r2SCAN gives BaCoO$_{2}$ (#67) ((010) biaxial strain, ε = -0.75%) a net moment of 0.00 μB per atom.

r2SCAN predicts that manganese monoboride (MnB) (#63) has a net moment of 1.01 μB per atom. As measured, it has a saturation moment per atom of 0.77 μB (10 K, vibrating-sample magnetometry).

TM gives TiTaNiAl5 (P4/mmm) a net moment of 0.13 μB per atom.

PBEsol predicts that MnRu$_{4}$Pb$_{3}$ (#139) has a net moment of 0.00 μB per atom.

HSE12 gives FeRh$_{4}$ZnSn$_{2}$ (#123) (remark: not the ground state) a net moment of 0.53 μB per atom.

vdW-DF-cx predicts that K2NiF4-type La$_{2}$NiO$_{4}$ (remark: not the ground state) has a net moment of 0.12 μB per atom.

HSE12s gives MnFe4Pt3Pd4 (Pmmm) (+3% shear strain between [100] and [010]) (remark: not the ground state) a net moment of 1.70 μB per atom.

WC gives Ti$_{3}$Co$_{2}$Cu$_{2}$ (#139) (at p = 12 GPa) a net moment of 0.00 μB per atom.